Compound	Symmetry	System	Method	Remark	Result	lab value
thallium antimony telluride (TlSbTe2)	No. 166	under an applied pressure of 1.5 GPa	r²SCAN	-	a-axis length 4.419 angstrom; unit-cell parameter c 23.26 angstrom; density ρ 7.362 g/cc; avg. NN distance rNN 3.143 angstrom; smallest first-neighbour distance of tellurium 3.076 angstrom; longest Te–neighbour distance in the first coordination sphere 3.342 angstrom	TlSbTe2 (R-3m) at ambient pressure: a = 4.425, c = 23.303 Å (diffraction), density = 7.34 g/cm³ (X-ray density)
K4Pt2SeTe3	No. 8	-	PBEsol	-	volume 31 Å^3/atom	-
CaSnTe2	No. 123	-	vdW-DF-cx	-	directional harmonic mean hole mass ⟨1/mh*⟩⁻¹ 0.045 m₀; isotropic Poisson ratio (VRH) 0.271; polycrystalline P-wave velocity 3.558 km/s; transverse elastic wave velocity in the polycrystal 1.993 km/s; elastic Debye temperature θD 207.9 K	-
Co4NiTa	No. 216	-	HSE06	doubtful: the run may have ended in a false, metastable or unconverged electronic or spin state	enthalpy of formation 0.0 eV per atom	-
Ir2Si2Sr	No. 139	uniaxial ε_[100] = +3%, ε⊥ = 0	PET-OMAD-S (machine-learned potential)	-	strain energy 12.06 meV/atom; uniaxial tensile stress (negative in compression) 7.234 GPa	-
InLa2O6Sc	No. 14	under an applied pressure of 6 GPa	PBEsol	-	calculated minimum direct energy gap 3.931 eV	-
Fe2WCSn	P4/mmm	on the lattice of Fe2CrCSn	LAK	-	near-Fermi-level density of states (DOS, window half-width ≈ 0.2 eV) 0.477 states/eV per atom; spin polarization ratio near the Fermi energy -71.74 %; maximum local spin moment 2.392 μB	-
Hf3Pd4Si4	Immm	on the lattice of Hf3Ni4Si4	vdW-DF2	-	near-Fermi-level density of states (DOS, window half-width ≈ 0.4 eV) 0.311 states/eV per atom	-